Computed values

GeSe (germanium selenide) (space group R-3m, rhombohedral), freestanding sheet, 3L by MVS (remark: doubtful) → CBM depth below vacuum 3.43 eV [lab value: GeSe (Pnma): electron affinity = 4.27 eV (ionisation energy less the band gap)]
IrNb (space group P4/mmm, tetragonal), antimony atom occupying a niobium lattice site, 1 in every 16 substituted by r²SCAN+SOC → DOS within ~0.4 eV of EF 0.763 states/eV per atom
SrCaIr2Si2 (space group P4mm), neutral Si vacancy (site 1 of 2), 24-atom cell by r2SCAN → mean outward NN displacement Δr around the defect -0.001 angstrom, largest displacement of a host atom 0.148 angstrom
InRu3Ta2 (space group P4/mmm, tetragonal) by r2SCAN → DOS within ~0.4 eV of EF 0.760 states/eV per atom
monazite-type calcium selenate, neutral calcium vacancy, 24-atom supercell by PBEsol+SOC → net μ_spin per cell 1.994 μ_B, maximum local spin moment 0.456 μ_B, largest absolute orbital contribution to an atom's magnetic moment 0.003 μ_B
Ga3Sr2 (space group Fdd2, orthorhombic) by r2SCAN → calculated Eg 0.00 eV
Al2Ti (space group P6_3/mmc, hexagonal), neutral titanium vacancy, titanium-rich, 36 atoms/cell by MS-PBEl (remark: doubtful: it includes the strain energy of another functional's geometry) → defect formation energy 3.05 eV
LiNbO3-type zinc metatitanate (space group R3c, rhombohedral), chromium atom occupying a titanium lattice site, 1 in every 8 substituted by PBEsol → calculated occupied-unoccupied gap 0.000 eV
CuIrCa4 (space group C2/c, monoclinic), (001) slab, 8.0 Å thick film by optB88-vdW → DOS within ~0.2 eV of EF 0.735 states/eV per atom
Ga2Co2Ge (space group P-3m1, trigonal), (10-10) slab, 3.4 Å thick film by WC (remark: doubtful: it includes the strain energy of another functional's geometry) → E_surf 1.95 J/m2
Ga2NAs (space group Pmc2_1, orthorhombic) by HSE06 → DOS within ~0.4 eV of EF 0.018 states/eV per atom
Cu7Ag (space group Cmmm, orthorhombic), gold atom occupying a silver lattice site, 1 in every 4 substituted by PBEsol → DOS within ~0.4 eV of EF 0.294 states/eV per atom
TiTaIn2 (space group P4/mmm), (110) surface, 8.3 Å film by r2SCAN → work function φ 4.12 eV
Ca4NAsTe (space group Cmcm, orthorhombic) by PBEsol → calculated width of the largest electronic gap close to EF 0.634 eV, calculated occupied-unoccupied gap 0.634 eV
BiF2Cl, (001)-oriented slab, ca. 14 Å thick, in the ordered crystal's own setting, outermost F sites occupied by Br by HSE06 → ionization potential 8.32 eV
ordered V3W0.5Mo0.5 (space group Amm2, orthorhombic), neutral vanadium vacancy (site 2 of 4), 32-atom supercell by HSE06 → DOS within ~0.4 eV of EF 0.989 states/eV per atom
A15 V3Ir (space group Pm-3n), Mg substituting for V, 1 in 24 by PET-OMAD-S (machine-learned potential) → substitution energy E_sub 1.61 eV
Ti4N4SO (space group Cm, monoclinic) by r2SCAN → cell volume per atom 16.7 A^3/atom
ordered Hf0.5Ti0.5Se2 (space group Imma, orthorhombic), (110) slab, 7.7 Å thick film by HSE06 → ionization potential 5.90 eV
Al6BeP2As5 (space group C2, monoclinic), two dopants in close proximity by HSE06 → calculated occupied-unoccupied gap 0.000 eV
Zr7C2N5 (space group C2/m, monoclinic), neutral nitrogen vacancy (site 1 of 3), 42-atom supercell by r2SCAN → DOS within ~0.4 eV of EF 0.260 states/eV per atom
Bi2S2Te (space group R-3m, rhombohedral) by LDA → electron band mass 0.15 m_e
Sn3Rh2RuMg3 (space group P-62m, hexagonal), neutral magnesium vacancy, 27-atom supercell by PBEsol → DOS within ~0.4 eV of EF 0.524 states/eV per atom
RuBiF6 (space group R-3, rhombohedral), titanium atom occupying a ruthenium lattice site, 1 in every 4 substituted by PBEsol (remark: doubtful: two programs disagree under PBEsol) → near-EF spin polarization -64.29 %, net μ_spin per cell 2 μ_B
GaCu2Ca2, (100)-oriented slab, thickness ~8 Å, Ba replacing the outermost Ca atoms by r2SCAN → DOS within ~0.2 eV of EF 0.638 states/eV per atom
ordered Mg0.5Hg0.5Te (space group C2/c, monoclinic), selenium atom occupying a tellurium lattice site, 1 in every 16 substituted by PBE0 → calculated width of the largest electronic gap close to EF 2.775 eV, calculated occupied-unoccupied gap 2.775 eV
Al3NiFe2U3 (space group P-62m, hexagonal), zinc atom occupying an aluminum lattice site, 1 in every 9 substituted by PBEsol (remark: doubtful) → lattice parameter a 6.518 angstrom, unit-cell parameter c 3.904 angstrom, average distance from the dopant site to its 12 nearest neighbors 2.815 angstrom, relative variation of the volume per atom -0.541 %
SrGeSe3 (space group C2/m, monoclinic) by MS-B86bl → orientationally averaged effective hole mass (harmonic average) 0.802 m_e
ordered ZnS0.5Se0.25Te0.25 (space group P3m1, trigonal), neutral sulfur vacancy (site 1 of 4), pure-element reservoirs, 48-atom supercell by r2SCAN → defect formation energy 4.03 eV
CoFeSrSi2 (space group I-4m2, tetragonal), (100) slab, 7.9 Å thick film by PBEsol → E_surf 1.79 J/m2
Co7Ti4Ge6 (space group Im-3m, cubic), manganese atom occupying a titanium lattice site, 1 in every 8 substituted by PET-OMat-S (machine-learned potential) → substitution energy E_sub 1.45 eV
MgYPdAg (space group F-43m), (110) surface, 21.6 Å film by r²SCAN+D3(BJ) → E_surf 1.28 J/m2